DFT results

- ZrCo2Ga in Fm-3m, on the lattice of ZrPd2Ga: r2SCAN net magnetic moment μ 0.54 μB/atom
- Ni$_2$Co in C2/m, no. 12: r2SCAN net magnetic moment μ 1.07 μB/atom
- FeCuCa$_2$O$_3$Se in P4/nmm, no. 129: optPBE-vdW net magnetic moment μ 0.52 μB/atom
- Ni3In in Pm-3m, spins alternating (111) planes: LDA net magnetic moment μ 0.00 μB/atom
- CaRhCoP2 in I-4m2: r2SCAN net magnetic moment μ 0.24 μB/atom
- anti-ThCr2Si2-type BiGd$_2$O$_2$, shear strain of +1.5% between the [001] and [100] directions: PBEsol net magnetic moment μ 2.79 μB/atom
- ordered TiMnIrGa$_{0.5}$Al$_{0.5}$ in P$\bar{4}$m2, no. 115, using the Ti$_2$Mn$_2$Co$_2$GaAl cell parameters: LDA net magnetic moment μ 0.21 μB/atom
- Re4S2Se5Te in P3m1: rev-vdW-DF2 net magnetic moment μ 0.03 μB/atom
- GaPt$_2$Fe in I4/mmm, no. 139: r2SCAN net magnetic moment μ 0.87 μB/atom
- Rh$_2$FeHf$_3$ in P4/mmm, no. 123, under biaxial strain of +1.2% in the (001) plane: AM05 (remark: doubtful) net magnetic moment μ 0.13 μB/atom
- MnAg$_2$SO$_6$ in R3, no. 146: PBE0-1/3 net magnetic moment μ 0.30 μB/atom
- MnGe4Te5 in I4: N12 (remark: not the ground state) net magnetic moment μ 0.50 μB/atom
- NaCuMnSe2 in Cm, +1.6% biaxial strain in the (001) plane: N12 net magnetic moment μ 0.00 μB/atom
- Mg$_3$Tm in Pm$\bar{3}$m, no. 221, using the TmIn$_3$ cell parameters: PBEsol+SOC net magnetic moment μ 0.27 μB/atom
- VTiNb$_2$O$_8$ in Cmmm, no. 65: r2SCAN net magnetic moment μ 0.24 μB/atom
- CoIr$_3$ in I4/mmm, no. 139, uniaxial strain ∥ [001]: -1%: PBEsol net magnetic moment μ 0.31 μB/atom
- NiCo$_3$ in P4/mmm, no. 123: LDA net magnetic moment μ 1.32 μB/atom
- MnNiGe in P63/mmc: r2SCAN-L net magnetic moment μ 0.98 μB/atom
- GaAl$_2$Fe$_9$ in C2/m, no. 12, C2/m atomic arrangement: HSE06 (remark: doubtful: the cells may be in different spin or electronic states, so their differences needn't come from the stated change) net magnetic moment μ 2.00 μB/atom
- NiPdRh$_4$ in Amm2, no. 38: PBEsol net magnetic moment μ 0.10 μB/atom
- Fe$_2$BiF$_9$ in P321, no. 150, using the BiCo$_2$F$_9$ cell parameters: PBEsol net magnetic moment μ 0.83 μB/atom
- C$_{10}$H$_{10}$FeN$_4$O$_{10}$ in P$\bar{1}$, no. 2, P = 4.5 GPa: B3LYP net magnetic moment μ 0.11 μB/atom
- Sn$_5$AuCo$_4$ in P4/mmm, no. 123: PBEsol net magnetic moment μ 0.22 μB/atom
- CaFeSi2 in Cmcm, at 5 GPa: r2SCAN net magnetic moment μ 0.00 μB/atom
- MnS6F2 in C2/m, spins alternating (001) planes: rev-vdW-DF2 net magnetic moment μ 0.00 μB/atom
- MgTaCo2 in Fm-3m, on the lattice of MgZrCo2: MS1 net magnetic moment μ 0.27 μB/atom
- Co$_2$IrW in Cmcm, no. 63: PBEsol net magnetic moment μ 0.13 μB/atom
- Ga$_2$FeHf in Cmcm, no. 63: HSE06 net magnetic moment μ 0.56 μB/atom
- FeCaSb$_2$ in P4/nmm, no. 129, P = 3 GPa: MS-B86bl net magnetic moment μ 0.00 μB/atom
- Ru$_2$Y$_2$O$_7$ in Fd$\bar{3}$m, no. 227, -1.5% strain along [001], no Poisson relaxation: PBEsol net magnetic moment μ 0.07 μB/atom
- NiFe in Pmma, no. 51: LDA net magnetic moment μ 1.33 μB/atom; vs measured: Fe0.5Ni0.5 (alloy, Fm-3m): saturation moment per atom 1.65 μB (magnetisation)
- GaRuMnNb in F$\bar{4}$3m, no. 216, under biaxial strain of -4.5% in the (001) plane: TM net magnetic moment μ 0.23 μB/atom